Calculated properties

Formula; Space group; Case; Functional; Remark; Result; experiment
CaC2; P2; -; r2SCAN; -; "density 2.19 g/cc; ΔE vs. competing phases 157 meV/atom; cohesive energy 5.85 eV per atom"; CaC2 (I4/mmm): density = 2.22 g/cm³ (specific gravity)
ABW-type FeCsSiO4; -; -; HSE06; -; calculated band-gap energy 4.64 eV; -
MoMg2O5; C2/c; -; r2SCAN; -; "density 4.27 g/cc; ΔE vs. competing phases 39 meV/atom; cohesive energy 5.48 eV per atom"; -
ReTaBaKO6; F-43m; -; HSE06; -; "modulus of elasticity (HSE06) 301 GPa; modulus of rigidity from HSE06 120 GPa; bulk modulus of elasticity 201 GPa"; -
Ga2Nb3LaB4; Pmmm; -; r2SCAN; -; volume 13.6 Å³/atom; -
OsCrMn2O6; R3; -; r²SCAN+U; -; volume 10.6 Å³/atom; -
Ni2Mn; Immm; -; r2SCAN; -; calculated band-gap energy 0.00 eV; -
Zr2YTe3; Pmm2; -; r²SCAN+rVV10; -; "density 7.06 g/cc; ΔE vs. competing phases 58 meV/atom; cohesive energy 5.18 eV per atom; DOS at EF 0.25 per eV per atom"; -
MnO; C2/c; -; r2SCAN; -; formation energy -1.87 eV per atom; MnO (Fm-3m): formation enthalpy = -385.2 kJ/mol (powder, tabulated thermochemical value)
AgNaSe; P4/nmm; type: half-Heusler; the RPA on a second structure type (on r²SCAN's orbitals); -; "RPA relative energy of the half-Heusler phase 61 meV/atom; absolute value of the energy difference ΔE with respect to the half-Heusler (C1_b) polymorph in the random-phase approximation 61 meV/atom"; -
Sn2TlV9; P-3c1; -; r2SCAN; -; formation energy -0.04 eV per atom; -
Mo2CrO6; P4_2/mnm; -; HSE06; -; formation energy -2.01 eV per atom; -
Co2RuSb4; Pc; -; r²SCAN+rVV10; -; "density 8.79 g/cc; ΔE vs. competing phases 107 meV/atom; cohesive energy 4.06 eV per atom; DOS at EF 0.47 per eV per atom"; -
Cu2TbAg6K5F32; P2; -; HSE06; 4f levels left out; calculated Eg^dir 3.74 eV; -
CoTe2; P-3m1; -; r²SCAN+D4; -; "G-modulus 24 GPa; modulus of elasticity 62 GPa"; -
P4O4Te2; I-4; -; r²SCAN+rVV10; -; calculated Eg^dir 2.19 eV; -
CaIn; Pm-3m; -; r2SCAN; -; formation energy -0.58 eV per atom; -
Ag2ZnSb; P4/nmm; -; r²SCAN+rVV10; -; "density 9.03 g/cc; ΔE vs. competing phases 166 meV/atom; cohesive energy 2.58 eV per atom; DOS at EF 0.30 per eV per atom"; -
K3LiSiO4; P21/c; -; r2SCAN; -; magnetization M 0.00 μB per atom; -
BiAl5P4; Pna2_1; -; r²SCAN+rVV10; -; magnetization M 0.00 μB per atom; -
Cu5O4F; P1; -; HSE06; -; formation energy -0.81 eV per atom; -
Sc2PtAl; P4/mmm; -; r2SCAN; -; formation energy -0.91 eV per atom; -
MnAlSiPS3; P3m1; -; HSE06; -; calculated band-gap energy 1.97 eV; -
WAl6O12; R-3; -; HSE06; -; volume 8.8 Å³/atom; -